Computed values

compound & space group & case & measured & method & remark & calculated band-gap energy [eV] \\
\hline
Nb$_{2}$AlC MAX phase & P6$_{3}$/mmc & - & band gap = 0 eV (MAX phase, a metal, no gap) & r2SCAN+rVV10 & - & 0.0 \\
trigonal Al$_{2}$MoO$_{6}$ & P$\bar{3}$1m & - & - & PBEsol0 & - & 3.7 \\
orthorhombic BaPb$_{3}$O$_{4}$ & Cmmm & - & - & PBEsol+D3(BJ) & - & 0.3 \\
orthorhombic Cu$_{2}$CdSiSe$_{2}$Te$_{2}$ & Fmm2 & - & - & PBEsol & - & 0.2 \\
trigonal HfSn$_{4}$Se$_{10}$ & P$\bar{3}$m1 & ε_[1$\bar{1}$00] = -3%, uniaxial & - & rev-vdW-DF2 & doubtful: the gap is so narrow that the bands may be crossed or inverted & 0.1 \\
trigonal strontium metaniobate & P$\bar{3}$1m & (0001) in-plane biaxial strain of -1.6% & unstrained SrNb2O6 (P21/c): band gap = 4.18 eV (powder, UV-vis diffuse reflectance absorption edge) & DD-r2SCANH & - & 6.4 \\
orthorhombic Ti$_{2}$P & Pnma & - & - & r2SCAN & - & 0.0 \\
tetragonal Nb$_{4}$VRh$_{5}$ & P4/mmm & (001) in-plane biaxial strain of +0.75% & - & r2SCAN & - & 0.0 \\
orthorhombic Ag$_{2}$PtI$_{3}$Br & Amm2 & - & - & r2SCAN & - & 0.5 \\
orthorhombic Mg$_{3}$AlSn$_{4}$ & Pmmm & - & - & BEEF-vdW & - & 0.0 \\
orthorhombic SrMgSn$_{2}$Se$_{4}$ & Imma & Imma-ordered, unlike-pair fraction 62% & - & M06-2X & - & 2.1 \\
hexagonal Hf$_{3}$Pd$_{2}$Al$_{3}$ & P$\bar{6}$2m & - & - & TM & - & 0.0 \\